DFT results

Y3GaO6 (space group R3)
functional: SevenNet-l3i5 (machine-learned potential)
shear modulus (Hill average): 56.43 GPa
Young's modulus (Hill average): 149.1 GPa
highest zone-centre vibration of the computed cell: 587.7 cm⁻¹
energy of mixing from Y2O3 and Ga2O3 in the R-3c structure: 54.54 meV/atom
Poisson's ratio (Hill average): 0.321
longitudinal speed of sound in a polycrystal: 6.350 km/s

α-PbO (space group P4/nmm)
functional: PET-OMat-S+D3(BJ) (machine-learned potential)
shear modulus (Hill average): 15.11 GPa
Young's modulus (Hill average): 38.65 GPa
elastic constant C11: 67.25 GPa
elastic constant C12: 61.19 GPa
elastic constant C13: 13.44 GPa
elastic constant C33: 22.63 GPa

Co₆NiPtSi₈ (space group R3)
functional: MACE-MPA-0 (machine-learned potential)
shear modulus (Hill average): 95.23 GPa
Young's modulus (Hill average): 250.9 GPa
elastic constant C11: 357.9 GPa
elastic constant C12: 164.5 GPa
elastic constant C13: 161.8 GPa
elastic constant C33: 372.1 GPa

Sc₃In₂AlN₆ (space group C2/m)
functional: PET-OMAD-S (machine-learned potential)
shear modulus (Hill average): 113.6 GPa
Young's modulus (Hill average): 286.2 GPa

ditantalum boride (Ta₂B) (space group Pbcn)
functional: PET-OMat-S (machine-learned potential)
shear modulus (Hill average): 57.47 GPa
Young's modulus (Hill average): 157.8 GPa

ZnO (space group F-43m)
functional: rigid-ion Morse (force field)
shear modulus (Hill average): 37.98 GPa
Young's modulus (Hill average): 105.2 GPa
elastic constant C11: 171.9 GPa
elastic constant C12: 141.5 GPa
elastic constant C44: 68.87 GPa
experiment: ZnO (hexagonal, P63mc): Young's modulus = 122 GPa (polycrystal, 293 K); ZnO (zincite, P63mc): shear modulus = 44.2 GPa (polycrystal, 298 K, 99% dense, ultrasonic interferometry)

GaPO4 (space group C2221)
functional: GGA-PBEsol
shear modulus (Hill average): 23.67 GPa
Young's modulus (Hill average): 48.57 GPa
Poisson's ratio (Hill average): 0.026
longitudinal speed of sound in a polycrystal: 3.902 km/s
transverse speed of sound in a polycrystal: 2.722 km/s
elastic Debye temperature: 363.0 K

InGaPAs (space group Pmn21)
functional: GFN1-xTB (tight binding)
shear modulus (Hill average): 27.74 GPa
Young's modulus (Hill average): 72.77 GPa

Si₃C₅ (space group P4̄3m)
functional: revPBE
shear modulus (Hill average): 215.0 GPa
Young's modulus (Hill average): 492.9 GPa
energy of mixing from Si and C in the Fd-3m structure: 150.6 meV/atom
Poisson's ratio (Hill average): 0.146
Vickers hardness (empirical estimate): 32.46 GPa
longitudinal speed of sound in a polycrystal: 12.73 km/s

Ba₆GaBiO₂ (space group P4/mmm)
functional: SevenNet-l3i5 (machine-learned potential)
shear modulus (Hill average): 12.54 GPa
Young's modulus (Hill average): 32.94 GPa
elastic constant C11: 47.05 GPa
elastic constant C12: 21.14 GPa
elastic constant C13: 20.78 GPa
elastic constant C33: 45.34 GPa

Cs₂Pd₂PtS₄ (space group Fmmm)
functional: GGA-PBEsol
shear modulus (Hill average): 9.83 GPa
Young's modulus (Hill average): 25.82 GPa
highest zone-centre vibration of the computed cell: 371.6 cm⁻¹
energy of mixing from Cs2Pt3S4 and Cs2Pd3S4 in the Fmmm structure: -2.922 meV/atom
Poisson's ratio (Hill average): 0.314
longitudinal speed of sound in a polycrystal: 2.528 km/s

InAu₂BiSb₂ (space group R3m)
functional: PET-OMat-S (machine-learned potential)
shear modulus (Hill average): 4.32 GPa
Young's modulus (Hill average): 12.65 GPa
elastic constant C11: 77.35 GPa
elastic constant C12: 59.11 GPa
elastic constant C13: 58.60 GPa
elastic constant C33: 57.74 GPa

Ag₅CuSn₆ (space group R3̄)
functional: PET-OMAD-S (machine-learned potential)
shear modulus (Hill average): 15.07 GPa
Young's modulus (Hill average): 42.16 GPa
elastic constant C11: 83.42 GPa
elastic constant C12: 71.53 GPa
elastic constant C13: 50.86 GPa
elastic constant C33: 114.2 GPa

MnZnS₂ (space group P4/mmm)
functional: PET-OMat-S (machine-learned potential)
shear modulus (Hill average): 39.68 GPa
Young's modulus (Hill average): 100.1 GPa
elastic constant C11: 125.4 GPa
elastic constant C12: 33.19 GPa
elastic constant C13: 46.49 GPa
elastic constant C33: 127.9 GPa

CdZn₃S₂Te₂ (space group Cmm2)
functional: GGA-PBE
shear modulus (Hill average): 22.26 GPa
Young's modulus (Hill average): 58.17 GPa

BaPbSn₂O₆ (space group Pmm2)
functional: MACE-MPA-0 (machine-learned potential)
shear modulus (Hill average): 73.34 GPa
Young's modulus (Hill average): 182.5 GPa
highest zone-centre vibration of the computed cell: 622.4 cm⁻¹

Nb₃Co₃Ni₅ (space group Cm)
functional: MACE-MPA-0 (machine-learned potential)
shear modulus (Hill average): 97.12 GPa
Young's modulus (Hill average): 254.5 GPa
highest zone-centre vibration of the computed cell: 240.1 cm⁻¹
energy of mixing from Nb3Co8 and Nb3Ni8 in the C2/m structure: -3.210 meV/atom

CoCuSi4 (space group R-3m)
functional: PET-OMat-S (machine-learned potential)
shear modulus (Hill average): 38.01 GPa
Young's modulus (Hill average): 104.0 GPa
elastic constant C11: 186.1 GPa
elastic constant C12: 114.4 GPa
elastic constant C13: 102.0 GPa
elastic constant C33: 179.3 GPa

MgCd₃S₂Se₂ (space group Cm)
functional: PET-OMat-S (machine-learned potential)
shear modulus (Hill average): 16.39 GPa
Young's modulus (Hill average): 44.20 GPa

Mg2Zn2SnSiO8 (space group Imm2)
functional: rigid-ion Morse (force field)
shear modulus (Hill average): 52.42 GPa
Young's modulus (Hill average): 140.9 GPa
highest zone-centre vibration of the computed cell: 905.6 cm⁻¹
energy of mixing from MgZnSnO4 and MgZnSiO4 in the Imma structure: 28.93 meV/atom

wolfram (W)
functional: PET-OMat-S (machine-learned potential)
shear modulus (Hill average): 141.7 GPa
Young's modulus (Hill average): 366.2 GPa
elastic constant C11: 490.4 GPa
elastic constant C12: 194.3 GPa
elastic constant C44: 137.7 GPa
experiment: shear modulus = 160 GPa (isotropic-solid value), Young's modulus = 387 GPa (bcc alpha-W, surface Brillouin spectroscopy), C11 = 502 GPa (single crystal, 298 K), C12 = 205.8 GPa (single crystal, 293 K, ultrasonic), C44 = 161 GPa (bcc, single crystal, 298 K)

MnNi₃Al₄ (space group P4/mmm)
functional: MACE-MPA-0 (machine-learned potential)
shear modulus (Hill average): 65.42 GPa
Young's modulus (Hill average): 170.1 GPa
elastic constant C11: 210.2 GPa
elastic constant C12: 114.6 GPa
elastic constant C13: 126.5 GPa
elastic constant C33: 146.4 GPa

In₅As₄Sb (space group I4̄m2)
functional: MACE-MPA-0 (machine-learned potential)
shear modulus (Hill average): 19.18 GPa
Young's modulus (Hill average): 50.88 GPa
elastic constant C11: 80.79 GPa
elastic constant C12: 24.38 GPa
elastic constant C13: 41.68 GPa
elastic constant C33: 62.73 GPa

LaCu₂InO₄ (space group C2/m)
functional: r²SCAN
shear modulus (Hill average): 27.27 GPa
Young's modulus (Hill average): 76.02 GPa
Poisson's ratio (Hill average): 0.394
longitudinal speed of sound in a polycrystal: 5.176 km/s
transverse speed of sound in a polycrystal: 2.167 km/s